Calculated properties

mBEEF predicts that ZrVI6 (P-31m) (remark: not the ground state) has a m_e* of 0.93 m₀. optPBE-vdW gives Ti3Ru3C2N4 (P3m1) a volume of 10 A^3/atom. PET-OMAD-S+D3(BJ) (machine-learned potential) gives HgLi2Se4Si (I-42m) a heat of formation of -0.7 eV atom⁻¹. r²SCAN predicts that Al2In3P4Sb (R3m) has a volume of 25 A^3/atom. GGA-PBEsol gives F6NiPt (R-3) (under biaxial strain of +0.75% in the (10-10) plane) a lowest zone-centre optic mode frequency (negative when imaginary) of 145.3 cm-1. r²SCAN gives Br2ILi (R-3m) a m_e* of 0.37 m₀. GW (G₀W₀@PBEsol) predicts that CdI2-type Te2Ti has a calculated band-gap energy of 0.0 eV. Experiment gives it a band gap of 0 eV (metallic, no gap). PET-OMAD-S (machine-learned potential) gives ordered Sc0.5In0.5N (Pmmn) a compression modulus of 177 GPa. SevenNet-l3i5 (machine-learned potential) predicts that scheelite CaO4W (uniaxially strained by -3% along [001]) has a volume of 13 A^3/atom. Experiment gives unstrained CaO4W (I41/a) a volume of 13.04 Å³/atom (298 K, diffraction). WC predicts that La2AuSi3 (P-6m2) has a near-Fermi-level density of states (DOS, window half-width ≈ 0.2 eV) of 0.583 states/eV per atom. GGA-PBEsol gives ordered Sc0.5Al0.5N (P3m1) (under biaxial strain of -2.4% in the (0001) plane) (remark: without LO-TO splitting) a highest optical phonon frequency at Γ of 770 cm-1. GGA-PBEsol predicts that Ag3LiS2Se2Ti (Cmm2) (remark: doubtful) has a m_e* of 1.58 m₀.